DFT results

| compound | symmetry | case | observed | theory | remark | result |
|---|---|---|---|---|---|---|
| CaGeO3 perovskite | Pnma | (100) surface, 5.3 Å film | - | DFT-r2SCAN | - | mean distance to the nearest neighbour 1.906 Å; distance between the film's outermost nuclei 4.533 Å; shortest distance between two atoms 1.746 Å |
| Ti<sub>3</sub>Sn | - | (110) thin film, thickness ≈ 10 Å | - | DFT-HSE06 | - | work function 4.64 eV |
| Ti<sub>6</sub>Ga<sub>2</sub>As | P-62m | - | - | DFT-r2SCAN | - | formation energy -0.63 eV per atom |
| cubic antiperovskite Ni<sub>3</sub>ZnN | - | - | - | MS-PBEl | - | density of states within about 0.4 eV of the Fermi level 0.689 states/eV per atom |
| Ti5Rh | P4/mmm | V substituting for Ti (next to 1 Rh and 12 Ti), 1 in 20 | - | DFT-PBEsol | - | density of states within about 0.4 eV of the Fermi level 1.280 states/eV per atom |
| Mg2CdS2Se | Cmc21 | Be substituting for Mg, 1 in 12 | - | DFT-PBEsol | - | substitution energy 1.08 eV |
| GaAl<sub>5</sub>P<sub>6</sub> | R3 | neutral phosphorus-site vacancy (V<sub>P</sub>) (site 2 of 4), 48-atom host supercell | - | evGW0@r²SCAN | - | calculated widest gap near the Fermi level 1.349 eV; calculated gap between filled and empty levels 0.743 eV |
| LaIrSbO(100) | P4/nmm | 12.6-Å-thick slab | - | vdW-DF-C09 | - | work function 3.31 eV |
| TaRuCoGa(110) | F-43m | 6.4-Å-thick slab | - | DFT-HSE06 | - | magnetic moment 0.25 μB per atom |
| TaPd<sub>2</sub>(010) | Immm | 5.8-Å-thick slab | - | DFT-HSE06 | - | density of states within about 0.2 eV of the Fermi level 0.642 states/eV per atom |
| D019 MoCo<sub>3</sub> | - | cobalt-site bismuth (Bi<sub>Co</sub>), site fraction 1/18 | - | HISS | - | density of states within about 0.4 eV of the Fermi level 0.365 states/eV per atom; spin polarisation near the Fermi level 17.25 %; net spin moment of the cell 32.37 μB; largest spin moment on one atom 2.197 μB |
| monoclinic Cu<sub>2</sub>SiS<sub>3</sub> | - | silicon-site iron (Fe<sub>Si</sub>), site fraction 1/6 | undoped Cu2SiS3 (Cc): band gap 2.56 eV (powder) | DFT-HSE06 | doubtful | calculated widest gap near the Fermi level 1.266 eV |
| FeRh2Pt | P4/mmm | - | - | DFT-r2SCAN | - | lattice constant a 3.827 Å; lattice constant c 3.785 Å |
| FeIn<sub>2</sub>Se<sub>4</sub> (iron indium selenide) | I-42m | - | - | MS-B86bl | doubtful: it includes the strain energy of another functional's geometry | formation energy -0.41 eV per atom |
| LaB2C | R-3m | neutral B-on-C antisite, 48-atom cell | - | DFT-PBEsol | - | density of states within about 0.4 eV of the Fermi level 0.305 states/eV per atom |
| ZrCuGa | P-6m2 | zirconium-site hafnium (Hf<sub>Zr</sub>) (site 1 of 2), site fraction 1/12 | - | r²SCAN+SOC | - | density of states within about 0.4 eV of the Fermi level 0.391 states/eV per atom |
| WPt3CuAg | I4/mmm | - | - | revTPSS | - | density of states within about 0.4 eV of the Fermi level 0.627 states/eV per atom; energy of mixing from WPt3Cu2 and WPt3Ag2 in the P4/mmm structure 31.72 meV/atom |
| La5PAs4 | Immm | (010) surface, 9.1 Å film | - | r²SCAN+D3(BJ)-ATM | doubtful: the gap is so narrow that the bands may be crossed or inverted | calculated smallest direct gap 0.127 eV |
| Sn<sub>2</sub>GeCl<sub>8</sub> | P2<sub>1</sub>/c | - | - | r²SCAN+rVV10 | - | density 3.473 g/cm³; mean distance to the nearest neighbour 2.410 Å; lattice constant a 6.862 Å; lattice constant b 6.367 Å; lattice constant c 13.96 Å; β of the conventional cell 111.5 ° |
| SrInAlTe<sub>4</sub> | - | (100) thin film, slab thickness of about 12 Å, indexed in the ordered cell, Te atoms nearest the surface replaced with Se | - | optB88-vdW | - | ionization energy 5.65 eV |
| Ga<sub>3</sub>NPSb | Cm | - | - | DFT-r2SCAN | - | shortest distance between two atoms 1.957 Å |
| ordered Cd<sub>0.4</sub>Zn<sub>0.6</sub>S<sub>0.2</sub>Se<sub>0.8</sub>(100) | C2 | 13.7-Å-thick slab | - | DFT-HSE06 | - | ionization energy 6.06 eV |
| ordered Ba<sub>0.25</sub>Sr<sub>0.75</sub>O<sub>2</sub> | Immm | - | - | PBEsol+D3 | doubtful: it includes the strain energy of another functional's geometry | formation energy -2.13 eV per atom |
| HfTiMnRh | P4mm | (110) surface, 4.4 Å film | - | r²SCAN+rVV10 | doubtful | work function 4.18 eV |